Calculated properties

Lu1 S4 V1 (space group I41/amd, no. 141) (-1% uniaxial strain along [110]) was studied in PBEsol, where its mh* (harmonic average over directions) equals 1.008 m₀, its E_strained − E_unstrained equals 0.183 meV atom⁻¹ and its stress along the uniaxial loading direction (positive for tension) equals -0.234 GPa.
When unstrained VN (Fm-3m) is measured, the volume is 8.82 Å³/atom (293 K, diffraction). Within PET-OMat-S (machine-learned potential), vanadium mononitride (space group P63/mmc, no. 194) (+0.5% biaxial strain in the (0001) plane) is found to have an atomic volume of 9 Å3/atom.